## Ge$_{2}$TaW$_{2}$Zr (space group P4mm, tetragonal)
PET-OMat-S (machine-learned potential) results
average volume per atom: 17.3 A^3/atom

## CaIr$_{2}$Zr$_{2}$ (space group I4/mmm, tetragonal), biaxially strained by +3% in the (001) plane
DFT-LDA results
average volume per atom: 21.8 A^3/atom

## CuFO$_{2}$Sr$_{2}$ (space group R$\bar{3}$m, rhombohedral)
PET-MAD-S 1.6+D3(BJ) (machine-learned potential) results
average volume per atom: 18.1 A^3/atom

## Ag$_{4}$PdPtY$_{6}$ (space group I4/mmm, tetragonal)
MACE-MPA-0 (machine-learned potential) results
average volume per atom: 23.4 A^3/atom

## Zr2IrPtCu2Al2 (space group P-4m2)
PET-MAD-S 1.6 (machine-learned potential) results
average volume per atom: 15.7 A^3/atom

## TiS (space group P63/mmc)
DFT (PBEsol) results
average volume per atom: 14.3 A^3/atom
measured: volume = 15.18 Å³/atom (diffraction)

## SnSi2Ge3 (space group Imm2)
DFT (PBEsol) results
average volume per atom: 23.4 A^3/atom

## AgCu$_{2}$PS$_{4}$ (space group Pmn2$_{1}$, orthorhombic)
r2SCAN meta-GGA results
average volume per atom: 18.5 A^3/atom

## RbNaLi2S2 (space group P4mm)
PET-OMat-S (machine-learned potential) results
average volume per atom: 22.4 A^3/atom

## Ga$_{3}$InSe$_{2}$Te$_{2}$ (space group R3m, rhombohedral), biaxially strained by -1% in the (0001) plane
r²SCAN+D4 results
average volume per atom: 28.4 A^3/atom

## CaCd$_{2}$Cs$_{2}$S$_{4}$ (space group C2/m, monoclinic)
MACE-MPA-0 (machine-learned potential) results
average volume per atom: 30.3 A^3/atom

## RbLiBr2 (space group Immm), -0.75% uniaxial strain along [100]
r2SCAN meta-GGA results
average volume per atom: 31.4 A^3/atom
measured: unstrained RbLiBr2 (Cmcm): volume = 31.56 Å³/atom (diffraction)

## InGaAl2N4 (space group I-42m), +1.2% biaxial strain in the (001) plane
r2SCAN meta-GGA results
average volume per atom: 11.9 A^3/atom

## AsGa$_{2}$In$_{2}$P$_{2}$Sb (space group P2, monoclinic), biaxially strained by +1% in the (100) plane
MACE-MPA-0 (machine-learned potential) results
average volume per atom: 26.8 A^3/atom

## BaRh$_{2}$Si (space group R$\bar{3}$m, rhombohedral)
r²SCAN+rVV10 results
average volume per atom: 21.0 A^3/atom

## F$_{5}$K$_{2}$Sc (space group P4/mmm, tetragonal)
DFT (PBEsol) results
average volume per atom: 18.7 A^3/atom